cubic BaZrO3 (Pm-3m), -2% biaxial strain in the (111) plane by optB88-vdW -> calculated energy band gap 3.03 eV [measured: unstrained BaZrO3 (Pm-3m): band gap = 5.02 eV (powder, diffuse reflectance)]
Ta5Nb5Si6 (I-4), (001)-plane biaxial strain: +2.4%, cell clamped out of plane by PBE -> ⟨d_NN⟩ 2.615 Å, shortest Nb nearest-neighbour distance 2.625 Å, first-shell Nb bond distance (max.) 3.308 Å
Zn2InAl3O8 (R-3m), at p = 4 GPa by r²SCAN -> relative change in volume ΔV/V_0 -2.008 %
arsenous iodide (AsI3) (R-3) by HSE06@PBE -> calculated energy band gap 2.84 eV [measured: band gap = 2.31 eV (90 K, indirect, optical absorption)]
TiS2 (P-3m1), -1.2% uniaxial strain along [1-100] by PBE+D3(BJ) -> cell parameter a 3.331 Å, lattice constant c 5.533 Å, theoretical density 3.473 g cm⁻³, ⟨d_NN⟩ 2.399 Å, shortest S nearest-neighbour distance 2.399 Å, first-shell S bond distance (max.) 2.409 Å [measured: unstrained TiS2 (hexagonal, P-3m1): a = 3.408, c = 5.7 Å, density = 3.22 g/cm³]
NbW2Mo (P2/m), biaxially strained by +1% in the (001) plane by SevenNet-0 (machine-learned potential) -> mean atomic volume 16.7 Å^3/atom
Ga4Sb2AsP (P-42m) by PET-MAD-S 1.6 (machine-learned potential) -> E_f -0.31 eV atom⁻¹
MgMnO3 (I4/mcm) by PBEsol -> net magnetization 0.00 Bohr magnetons per atom
HfV2TiSi8 (Cm) by PW91 -> DOS within ~0.4 eV of E_F 0.466 states/eV per atom
Ba2ZnBi2 (Ibam), biaxially strained by +1.5% in the (010) plane by MACE-MPA-0 (machine-learned potential) -> energy relative to the unstrained structure 3.147 meV per atom, avg. in-plane stress (+ = tension) 0.837 GPa
InGaAl2N4 (P3m1), +3% axial strain along [0001] at fixed cross-section by PBE (remark: without LO-TO splitting) -> highest-frequency Γ mode without LO–TO splitting 743 1/cm
Au2PdIn3Sn6 (Cm) by PBEsol -> calculated energy band gap 0.00 eV
RbNbSe3 (Amm2) by SevenNet-l3i5 (machine-learned potential) -> wavenumber of the lowest-lying optical phonon at the Brillouin zone centre (negative if imaginary) 40.11 1/cm
SnSi4C5 (P3m1) by GFN1-xTB (tight binding) (remark: without LO-TO splitting) -> highest-frequency Γ mode without LO–TO splitting 876 1/cm
HgZnTe2 (R3m) by PBE (remark: doubtful: the gap is so narrow that the bands may be crossed or inverted) -> calculated energy band gap 0.13 eV
VSnSe4 (P3m1), biaxially strained by -1% in the (0001) plane by PBE+D3(BJ) -> perpendicular strain ε_⊥ along the (0001) normal 0.981 %
Cd3SiS (P3m1) by revPBE -> DOS within ~0.2 eV of E_F 0.419 states/eV per atom
LiMn2O2F3 (Cmcm) by PBE+U -> E_f -2.57 eV atom⁻¹
Hf3Ti3N4 (R32) by PET-OMat-S (machine-learned potential) -> C44 116.4 GPa, Poisson's ratio from the Hill-averaged bulk and shear moduli 0.268, polycrystalline longitudinal elastic wave velocity v_l 6.137 km s⁻¹, transverse sound velocity v_t of the polycrystalline aggregate 3.458 km s⁻¹, Debye temperature from elastic wave velocities 491.4 K
Na3Y3Se5S (Cm), at p = 2 GPa by PBE0@PBE -> calculated energy band gap 3.49 eV
lead titanium oxide (PbTiO3) (Pm-3m), at the lattice parameters of PbHfO3 by GW (G0W0@PBEsol) -> calculated energy band gap 2.58 eV
quartz (silicon(IV) oxide) (P3_221), biaxially strained by -1% in the (0001) plane by Tersoff (force field) -> energy relative to the unstrained structure 0.901 meV per atom, avg. in-plane stress (+ = tension) -1.062 GPa
lead zirconium oxide (PbZrO3) (Amm2), biaxially strained by +0.5% in the (010) plane by PET-OMat-S (machine-learned potential) -> mean atomic volume 15.1 Å^3/atom [measured: unstrained PbZrO3 (Amm2): volume = 14.36 Å³/atom (diffraction)]
hexagonal dicobalt germanide, at p = 10 GPa by r²SCAN -> DOS within ~0.2 eV of E_F 0.849 states/eV per atom